According to r²SCAN, In4BP5 (Cm) (+2% (001) biaxial strain, out-of-plane dimension fixed) has a theoretical VBM–CBM gap of 0.56 eV.
At the r²SCAN level, HZO (P-4m2) ((100) biaxial strain, ε = -1.5%) shows a lowest zone-center optical phonon frequency (negative if imaginary) of 52.95 cm^-1, a one-third of the trace of the high-frequency dielectric tensor of 4.934 and a long-wavelength refractive index n∞ averaged over polarisation directions of 2.221.
According to GGA-PBEsol, Hf2K2O5 (Pnna) ((001) biaxial strain, ε = -0.75%) has a total energy per atom referenced to zero strain of 1.281 meV/atom and a direction-averaged in-plane stress σip (positive for tension) of -1.671 GPa.
According to mBJ, HfLi5P3 (C2/c) has a theoretical VBM–CBM gap of 1.51 eV.
At the AM05 level, MnCuO2 (P-1) (pressure: 4.5 GPa) (remark: doubtful) shows a harmonic average of the effective mass of holes over crystal directions of 2.136 m_0.
At the TPSS level, GaTlSeTe (Cm) (remark: doubtful: it includes the strain energy of another functional's geometry) shows a formation energy per atom of -0.32 eV/atom.
At the r²SCAN level, Pt4GeSi3 (Cmc2_1) (+1% (001) biaxial strain, out-of-plane dimension fixed) shows an average DOS within approximately ±0.4 eV of the Fermi level of 0.253 states/eV per atom, a total energy per atom referenced to zero strain of 3.689 meV/atom and a direction-averaged in-plane stress σip (positive for tension) of 3.844 GPa.
According to GGA-PBE, ZrSi5N8 (I-4) has a theoretical VBM–CBM gap of 3.37 eV.
At the GGA-PBEsol level, CrTiCN (Cm) (at 4.5 GPa) shows a unit-cell edge length a of 5.038 angstrom, a unit cell dimension b of 2.977 angstrom, a cell length c of 5.015 angstrom, a calculated density of 5.915 g/cc, an avg. NN distance rNN of 2.041 angstrom and a minimum distance from C to its nearest neighbors of 2.010 angstrom.
According to GGA-PBEsol, PbSi6C7 (R3m) ((0001) biaxial strain, ε = -1.5%) has a unit-cell edge length a of 3.115 angstrom, a cell length c of 55.08 angstrom, a calculated density of 4.948 g/cc, an avg. NN distance rNN of 1.895 angstrom, a minimum distance from Si to its nearest neighbors of 1.829 angstrom and a longest center-to-vertex distance in the Si coordination polyhedron of 1.905 angstrom.
According to GGA-PBEsol, MnFeNi2P2 (Pmn21) (+2% biaxial strain in the (001) plane, other dimensions held) has a total magnetic moment per atom of 0.52 μ_B/atom.
In experiments on unstrained Lu2Si2O7 (C2/m), the optical gap is 7.15 eV (10 K, exciton peak in synchrotron VUV luminescence excitation). According to PBE0@PBE, lutetium pyrosilicate (C2/m) (under uniaxial strain of +2.4% in the [100] direction) has a theoretical minimum vertical band gap of 7.309 eV.